Computed values

Task: estimate the r2SCAN result for RbHIF7 (P-1).
Answer: bulk modulus B0 17 GPa

Q: What does r2SCAN give for Y₃Ni₂Ge₄ (C2/m, monoclinic)?
A: The color coordinate L* is 69, the CIE 1976 a* coordinate is 7, the b* coordinate in CIELAB colour space is 2 and the chroma in the CIE L*a*b* colour space is 7.

Task: estimate the r2SCAN+rVV10 shifted to the HSE06 gap result for K2PtAs2Se6 (P-3).
Answer: long-wavelength refractive index 2.91, electronic contribution to the dielectric constant 8.47, index of refraction at 589 nm 3.47, Δn (long-wavelength limit) 0.490, Δn at 589 nm 0.862 and direct absorption onset at α = 1 μm⁻¹ 1.73 eV

Q: What does r2SCAN give for ZrTi₂NbN₄ (P2/m, monoclinic)?
A: The average Bader volume per Zr atom is 10.8 Å^3, the average Bader volume per Ti atom is 7.8 Å^3, the average Bader volume per Nb atom is 11.5 Å^3 and the average Bader volume per N atom is 11.4 Å^3.

Task: estimate the r2SCAN result for K2Mg(SeO4)2·6H2O (P21/c).
Answer: Vzz at the K nucleus 0.75 ×10²¹ V/m², EFG asymmetry parameter η at the K site 0.72, K quadrupolar coupling constant CQ (absolute value) 1.10 MHz, highest nuclear quadrupole resonance frequency of potassium 0.595 MHz, Vzz at the Mg nucleus -1.17 ×10²¹ V/m² and EFG asymmetry parameter η at the Mg site 0.19

Q: What does r2SCAN give for Ti3Ni2Pt (P2/m) (remark: metallic, and in good metals electrons carry most of the heat)?
A: The Pugh ratio (K/G) is 3.08, the longitudinal sound velocity is 5.32 km s⁻¹, the transverse speed of sound is 2.53 km s⁻¹, the vm is 2.85 km s⁻¹, the Debye temp. is 351 K and the minimum lattice thermal conductivity κ_min is 0.99 W/(m K).

Q: What does r2SCAN give for Ba₈PtIn₂ (C2/m, monoclinic)?
A: The ⟨q_Bader⟩(Ba) is 0.84 e, the ⟨q_Bader⟩(Pt) is -2.33 e and the ⟨q_Bader⟩(In) is -2.18 e.

Q: What does r2SCAN give for Gd₅Pb₃ (P6₃/mcm, hexagonal)?
A: The DOS at the Fermi level is 0.30 per eV per atom.

Task: estimate the r2SCAN+rVV10 result for Sr₄Au₂Bi₅ (P2/m, monoclinic).
Answer: Fermi-level DOS including spin-orbit effects 0.38 per eV per atom

Task: estimate the r2SCAN result for BaLa₃(BO₃)₄ (R32, rhombohedral).
Answer: formation energy from the elements -3.07 eV/atom

Task: estimate the r2SCAN result for ScMg₂In₅ (I4/mmm, tetragonal).
Answer: Re εr at 633 nm wavelength -24 and imaginary dielectric function ε2(633 nm) 23

Q: What does r2SCAN+U give for chromium oxide trifluoride (CrOF₃) (P4₁, tetragonal)?
A: The energy above hull (E_hull) is 165 meV per atom and the crystallographic density Dx is 3.53 g/cm³.

Task: estimate the r2SCAN result for Sr₃In₁₁ (Immm, orthorhombic).
Answer: R(450 nm) 68 %, R(550 nm) 67 %, R(633 nm) 64 % and R(650 nm) 64 %

Q: What does r2SCAN give for lithium orthoniobate (Li₃NbO₄) (C2/m, monoclinic)?
A: The electron effective mass mn* (density of states) is 2.6 m_e, the effective DOS Nc (T = 300 K) is 1.1e+20 per cm³, the spacing of the two lowest CBs is 1.79 eV, the hole effective mass is 2.0 m_e, the DOS effective mass m*_DOS (holes) is 4.4 m_e and the valence band effective density of states Nv at 300 K is 2.3e+20 per cm³.

Q: What does r2SCAN give for BaAg₃Al₅ (Cmcm, orthorhombic)?
A: The color coordinate L* is 82, the CIE 1976 a* coordinate is 0.00, the b* coordinate in CIELAB colour space is -3 and the chroma in the CIE L*a*b* colour space is 3.

Task: estimate the r2SCAN result for Eu₂CuS₃ (Pnma, orthorhombic).
Answer: site-resolved magnetic moment (Cu) -0.10 Bohr magnetons

Task: estimate the r2SCAN result for VFeCoRu (Pmmm, orthorhombic).
Answer: R(450 nm) 59 %, R(550 nm) 59 %, R(633 nm) 59 % and R(650 nm) 59 %

Q: What does r2SCAN give for Sc₂GaF₉ (P3̄m1, trigonal)?
A: The energy separation between the two highest valence bands is 0.00 eV.

Task: estimate the HSE06 result for MgV₂O₄ (Pbcm, orthorhombic).
Answer: max abs(m) in V atomic spheres 1.48 Bohr magnetons
In the lab, MgV2O4 (tetragonally distorted spinel, I-4m2) shows an ordered moment of 0.47 μB (for V, neutron diffraction).

Q: What does r2SCAN + spin-orbit coupling give for SrCa₂Si₃O₉ (P1̄, triclinic)?
A: The valence-band spin splitting Δv is 0.00 meV, the valence-band linear Rashba/Dresselhaus spin-splitting coefficient is 0.00 eV Å, the spin splitting ΔCB is 0.00 meV and the linear spin-splitting coefficient of the conduction band is 0.00 eV Å.

Q: What does r2SCAN+rVV10 give for SrEuAu2Sb2 (P-3m1)?
A: The Re εr at 633 nm wavelength is 18 and the imaginary dielectric function ε2(633 nm) is 22.

Q: What does r2SCAN give for YPd₃Pt₂ (R3̄m, rhombohedral)?
A: The worst-axis ρ0λ is 25.9 ×10⁻¹⁶ Ω m².

Task: estimate the r2SCAN result for Hf₂GeP (P6₃/mmc, hexagonal).
Answer: unscreened free-carrier plasma energy ħω_p 3.82 eV, minimum unscreened ħω_p over polarizations 2.70 eV, lowest-energy plasmon 18.77 eV, opaque-surface solar absorptance α_sol 50 %, fraction of daylight transmitted by a 10-nm-thick film 19 % and hyperbolic window width 0.00 eV

Q: What does r2SCAN+U give for Na2CeCo3F12 (R-3m)?
A: The formation energy from the elements is -2.81 eV/atom.